DFT results

| compound | symmetry | functional | volume [Å³ per atom] | experiment |
|---|---|---|---|---|
| SrLaAsSe | R3m, No. 160 | r2SCAN+rVV10 | 30.2 | - |
| MgHfNiRh | F-43m | r²SCAN | 15.4 | - |
| FeRh$_{5}$Ga$_{4}$ | P4/mmm, No. 123 | r²SCAN | 13.5 | - |
| C3H2AgN3O2 | P2_1/c | r2SCAN+rVV10 | 11.0 | volume = 11.56 Å³/atom (120 K, diffraction) |
| ThIrSi$_{3}$ | I4mm, No. 107 | r²SCAN | 17.7 | - |
| Cd2TcI8 | C2/m | r2SCAN+rVV10 | 38.9 | - |
| Mo$_{2}$Rh$_{3}$Pt$_{3}$ | P$\bar{6}$m2, No. 187 | r²SCAN | 14.6 | - |
| Ti$_{3}$Cr$_{3}$Si$_{5}$ | C2/m, No. 12 | r²SCAN | 13.2 | - |
| K$_{2}$PbF$_{4}$ | Pbam, No. 55 | r²SCAN | 19.2 | - |
| Sr$_{2}$CuAu$_{4}$Si$_{3}$ | P$\bar{4}$m2, No. 115 | r²SCAN | 19.8 | - |
| Hf$_{2}$ZrCo | Cmcm, No. 63 | r²SCAN | 19.5 | - |
| CeFeF$_{6}$ | Fm$\bar{3}$m, No. 225 | r2SCAN+U | 19.1 | - |
| HgHfGeO$_{5}$ | C2/c, No. 15 | r²SCAN | 14.3 | - |
| ordered Hf$_{0.5}$Zr$_{2.5}$Al | Pbam, No. 55 | r²SCAN | 20.8 | - |
| Ba2OTe | P4/nmm | r2SCAN+rVV10 | 31.7 | volume = 31.49 Å³/atom (200 K, diffraction) |
| FrHgCmSe$_{3}$ | Cmcm, No. 63 | r2SCAN+rVV10 | 32.4 | - |